Q: What does r²SCAN give for GeF4 (I4/mmm) (no spin)?
A: The mass per unit volume is 4.19 g/cm^3 and the E_coh is 3.99 eV/atom.
In experiments on GeF4 (phase not stated), the density is 3.148 g/cm³ (78 K).

Task: estimate the r2SCAN+rVV10 result for triclinic Au5Ag3S4 (P-1).
Answer: theoretical direct band gap 1.35 eV

Task: estimate the r²SCAN result for Rb2TiF6 (P-3m1).
Answer: net spin moment 0.0 μB per atom

Task: estimate the r²SCAN result for orthorhombic Cs2GeP2 (Ibam).
Answer: energy released on O2 uptake 7.95 eV per molecule and O2 uptake by weight in the first reaction step 4.6 %

Task: estimate the r²SCAN result for hexagonal Rh6LiSiP3 (P-6m2).
Answer: net spin moment 0.0 μB per atom

Task: estimate the r2SCAN+U+rVV10 result for orthorhombic Fe5K3F15 (Pbam).
Answer: volume 14 Å^3/atom
When Fe5K3F15 (Pba2) is measured, the volume is 13.96 Å³/atom (diffraction).

Q: What does GGA-PBE give for cubic NiBaF2 (Fm-3m) (spin-restricted)?
A: The mass per unit volume is 5.83 g/cm^3, the E_coh is 3.89 eV/atom and the N(EF) is 2.18 per eV per atom.

Q: What does DD-RSH-CAM with spin-orbit coupling give for Ba2LuBiO6 (Fm-3m)?
A: The theoretical difference between the lowest direct and fundamental band gaps (E_dir − Eg) in DD-RSH-CAM is 0.12 eV.